Calculations on In2PAs in R3m with PET-OMAD-S (machine-learned potential) yield a cell volume per atom of 26.8 Å3/atom. Calculations on Co2GeSi in P21 (-1.5% axial strain in the [100] direction) with DFT-r2SCAN yield a cell volume per atom of 11.2 Å3/atom. Calculations on GeSiN2O in Cc (+3% biaxial strain in the (001) plane) with DFT-PBE yield a cell volume per atom of 13.8 Å3/atom. Calculations on B2 TiRu in Pm-3m with MS2 yield a cell volume per atom of 14.4 Å3/atom. In experiments on it, the volume is 14.47 Å³/atom (diffraction). With PET-OMat-S (machine-learned potential), we obtain for NbCrN in P4/nmm (+2.4% biaxial strain parallel to (001)) a cell volume per atom of 11.7 Å3/atom. Experiment gives unstrained NbCrN (P4/nmm) a volume of 11.36 Å³/atom (diffraction). With DFT-PBEsol, we obtain for In2S2Se in Cc (-1.5% biaxial strain parallel to (001)) a cell volume per atom of 22.7 Å3/atom. Calculations on MoSi2-type Au2Al in I4/mmm (-2% uniaxial strain along [001]) with PET-OMat-S (machine-learned potential) yield a cell volume per atom of 16.7 Å3/atom. With PBEsol+U, we obtain for Ca2TiSnO6 in P4/mmm a cell volume per atom of 12.2 Å3/atom. With DFT (LDA), we obtain for Pb2SnTiO6 in P4/mmm (6 GPa) a cell volume per atom of 12.3 Å3/atom. Calculations on InGaAsSb in Pmm2 (+0.75% biaxial strain parallel to (010)) with DFT (LDA) yield a cell volume per atom of 28.0 Å3/atom. With DFT-PBEsol, we obtain for Fe2PtPd3Ni2 in Amm2 a cell volume per atom of 13.0 Å3/atom. With DFT (LDA), we obtain for TaSnW2S8 in Pmm2 a cell volume per atom of 18.4 Å3/atom. With DFT-PBEsol, we obtain for Sn3GeTe3Se in R3m (-1% biaxial strain in the (0001) plane) a cell volume per atom of 29.1 Å3/atom. Calculations on Zr3GeO8 in I-42m with MACE-MPA-0 (machine-learned potential) yield a cell volume per atom of 11.4 Å3/atom. Measurements on Zr3GeO8 (I-42m) find a volume of 10.91 Å³/atom (diffraction). Calculations on Ba in Fm-3m with r²SCAN+D4 yield a cell volume per atom of 65.7 Å3/atom. In the lab, Ba (Im-3m) shows a volume of 63.44 Å³/atom (300 K, diffraction). With PET-MAD-S 1.6 (machine-learned potential), we obtain for gallium antimonide a cell volume per atom of 28.9 Å3/atom. With DFT-PBE, we obtain for In4AlP4As in Imm2 a cell volume per atom of 25.8 Å3/atom. Calculations on gallium(III) sulfide in R-3c (+3.6% biaxial strain parallel to (0001)) with DFT-PBE yield a cell volume per atom of 19.6 Å3/atom. Measurements on unstrained Ga2S3 (Cc) find a volume of 21.34 Å³/atom (294 K, diffraction). With DFT-PBE, we obtain for cubic perovskite strontium cobaltite in Pm-3m (-1.6% biaxial strain parallel to (001)) a cell volume per atom of 11.1 Å3/atom. Measurements on unstrained SrCoO3 (Pm-3m) find a volume of 11.23 Å³/atom (diffraction). Calculations on RuPtGeSi in P21 with DFT-PBE yield a cell volume per atom of 14.4 Å3/atom. With DFT-r2SCAN, we obtain for zincblende aluminum phosphide in F-43m (+1.5% biaxial strain parallel to (001)) a cell volume per atom of 20.9 Å3/atom. With PET-OMAD-S (machine-learned potential), we obtain for antifluorite potassium hexachlorostannate a cell volume per atom of 27.4 Å3/atom. Measurements on it find a volume of 27.64 Å³/atom (diffraction). Calculations on Ga2PN in P-4m2 with MACE-MPA-0 (machine-learned potential) yield a cell volume per atom of 16.1 Å3/atom. Calculations on Ag2PdSn in Pm (+0.8% axial strain in the [100] direction) with MACE-MPA-0 (machine-learned potential) yield a cell volume per atom of 18.4 Å3/atom. Calculations on antiperovskite Ti3AlN (6 GPa) with DFT (LDA) yield a cell volume per atom of 12.9 Å3/atom. With DFT-PBEsol, we obtain for Bi2RuAlO6 in Fm-3m (at 6 GPa) a cell volume per atom of 11.1 Å3/atom. Calculations on HfPdSi in Pnma with PET-MAD-S 1.6 (machine-learned potential) yield a cell volume per atom of 16.0 Å3/atom. In experiments on it, the volume is 16.05 Å³/atom (diffraction). With DFT-r2SCAN, we obtain for AuGaS2 in P-3m1 a cell volume per atom of 17.9 Å3/atom. Calculations on Cd6As3Sb in R-3m with MACE-MPA-0 (machine-learned potential) yield a cell volume per atom of 28.1 Å3/atom. With PBE+D3, we obtain for bismuth antimonide in P21/m (-3% axial strain in the [001] direction) a cell volume per atom of 32.9 Å3/atom. Calculations on NbMo3 in P-1 with SevenNet-0 (machine-learned potential) yield a cell volume per atom of 16.5 Å3/atom. Calculations on AuInSn2 in P-6m2 with MACE-MPA-0 (machine-learned potential) yield a cell volume per atom of 27.0 Å3/atom.